Computed values

With r2SCAN+D4, we obtain for rhombohedral gallium chromium telluride Ga2Cr7Te16 (space group R-3m) a ΔH_f of -0.34 eV atom⁻¹.
Calculations on tetragonal intermetallic LaPt12 (space group I4/mmm) with r²SCAN yield an incompressibility of 218 GPa.
With r2SCAN+U, we obtain for hexagonal rubidium vanadium fluoride RbVF4 (space group P-62m) a maximum local magnetic moment of 1.48 μB, a magnetization of 0.00 T and an energy gain of the FM state over the most stable alternative spin configuration of -20 meV per magnetic atom.
Calculations on high-temperature YBO3 (space group C2/c) with r²SCAN yield a crystal density of 4.09 g/cm3, a formation energy with respect to competing phases of 29 meV atom⁻¹ and a cohesive energy of 7.12 eV atom⁻¹.
With r2SCAN+U, we obtain for monoclinic tungsten oxide W2O5 (space group C2/c) a maximum local magnetic moment of 0.38 μB, a magnetization of 0.00 T and an energy gain of the FM state over the most stable alternative spin configuration of -4 meV per magnetic atom.
With r2SCAN, against HSE06's band edges, we obtain for Li on Mg's site in Mg3HgS4 (space group P-43m) a donor energy level below the bottom of the conduction band of 2.10 eV, an ionization energy of the deepest defect level, measured from the nearer band edge of 0.88 eV and a depth of the impurity acceptor level above the top of the valence band of 0.88 eV.
With r2SCAN+rVV10, we obtain for a trigonal strontium magnesium selenide SrMg2Se3(10-12) slab (space group P-3m1) a surface energy γ of 0.47 J m-2.
Calculations on tetragonal intermetallic Ir5Sn7 (space group I4mm) with r²SCAN yield a modulus of elasticity in shear of 68 GPa and a modulus of elasticity in tension of 179 GPa.
With r²SCAN, we obtain for a tetragonal gallium tantalum oxide GaTaO4(100) slab (space group I4_1md) a non-dissociative CH4 adsorption energy with the r2SCAN functional of -0.28 eV.
Calculations on α-AlLiO2 (space group R-3m) with r2SCAN+rVV10 yield a cell volume per atom of 7.9 Å³ per atom. When AlLiO2 (P41212) is measured, the volume is 10.52 Å³/atom (diffraction).
Calculations on tetragonal Zn3OF4 (space group P-4m2) with r2SCAN+rVV10 yield a total magnetic moment per atom of 0.00 μB per atom.
With r²SCAN, we obtain for rhombohedral intermetallic Lu15Co19Ni14 (space group R3m) a maximum local magnetic moment of 1.77 μB, a magnetization of 0.41 T, a Fermi-level spin polarization magnitude of 47 % and an energy gain of the FM state over the most stable alternative spin configuration of 18 meV per magnetic atom.
Calculations on trigonal tin vanadium bromide SnV2Br6 (space group P312) with r2SCAN+rVV10 yield a crystal density of 4.49 g/cm3, a formation energy with respect to competing phases of 58 meV atom⁻¹ and a cohesive energy of 3.54 eV atom⁻¹.
With PET-MAD, on structures that it relaxed and DFT didn't, we obtain for a cubic gallium arsenide Ga32As31(110) slab (space group P-43m) (remark: on the Ga8As7 side of (110), nearest to As and Ga) a dissociative adsorption barrier of gas-phase H2 (MLIP, on MLIP-relaxed structures) of 0.27 eV and a H2 dissociation TS energy from a machine-learning potential on structures it optimized of 0.27 eV.
Calculations on trigonal Bi4As2S3 (space group P-3m1) with r2SCAN+rVV10 yield a cell volume per atom of 26.4 Å³ per atom.
With r2SCAN+rVV10, we obtain for monoclinic potassium gadolinium iodide K3GdI6 (space group C2) (remark: the magnetic order is undecided) a total magnetic moment per atom of 0.70 μB per atom.
Calculations on a rhombohedral calcium bismuth selenide Ca2Bi12Se21(0001) slab (space group R-3) with r2SCAN+rVV10 yield a surface energy γ of 0.16 J m-2.
With r2SCAN+rVV10, against HSE06's band edges, we obtain for interstitial hydrogen in trigonal BiLaSbI3 (space group P3) a formation energy of interstitial H⁺ with the Fermi level at the valence band maximum of 1.41 eV.
With r²SCAN, we obtain for orthorhombic calcium lanthanum germanide CaLaGe3 (space group Fddd) a total magnetic moment per atom of 0.00 μB per atom.
With r²SCAN, we obtain for a tetragonal Zr2Ge2SbTe(112) slab (space group P4/nmm) a surface energy γ of 1.03 J m-2.
With r2SCAN+rVV10, we obtain for tetragonal ordered AgGa0.5Al0.5Te2 (space group I-4) a total magnetic moment per atom of 0.00 μB per atom.
With r²SCAN, we obtain for orthorhombic lutetium aluminum carbide Lu3AlC3 (space group Pnma) a cell volume per atom of 14.4 Å³ per atom.
With r2SCAN+U, we obtain for monoclinic yttrium cobalt oxide YCoO3 (space group P2_1/m) a crystal density of 5.73 g/cm3 and a formation energy with respect to competing phases of -10 meV atom⁻¹.
Calculations on MnWO4 (space group Cmcm) (ion: H, by: interstitial, directions: 1) with a learned potential (on structures that it relaxed and DFT didn't) yield a MLFF-predicted migration energy E_m of H_i along the easiest route of 0.07 eV.
Calculations on orthorhombic yttrium niobium oxide Y3NbO7 (space group C222_1) with r²SCAN yield a cell volume per atom of 13.3 Å³ per atom.
Calculations on Ti3CoNi2Pt6 (space group P4/mmm) with r²SCAN yield a calculated bandgap energy of 0.00 eV.
With r²SCAN, we obtain for Ta2WAu (space group P4/mmm) a ΔH_f of -0.05 eV atom⁻¹.
Calculations on tetragonal CoBaGeO (space group P4/nmm) with r2SCAN+rVV10 yield a maximum local magnetic moment of 0.29 μB, a magnetization of 0.00 T, a Fermi-level spin polarization magnitude of 0.00 % and an energy gain of the FM state over the most stable alternative spin configuration of -50 meV per magnetic atom.
Calculations on tetragonal holmium protactinium oxide HoPaO4 (space group I4_1/amd) with r²SCAN yield an incompressibility of 216 GPa.
With r²SCAN, we obtain for cubic sodium platinum oxide Na6Pt2O (space group Fm-3m) a calculated lowest direct bandgap of 0.29 eV.
Calculations on monoclinic Ba4Sb2Te (space group Cc) with r2SCAN+rVV10 yield a total magnetic moment per atom of 0.00 μB per atom.
With HSE06+D3, we obtain for trigonal Cd9O2H2I2Cl4F10 (space group P-3m1) a calculated bandgap energy of 2.10 eV.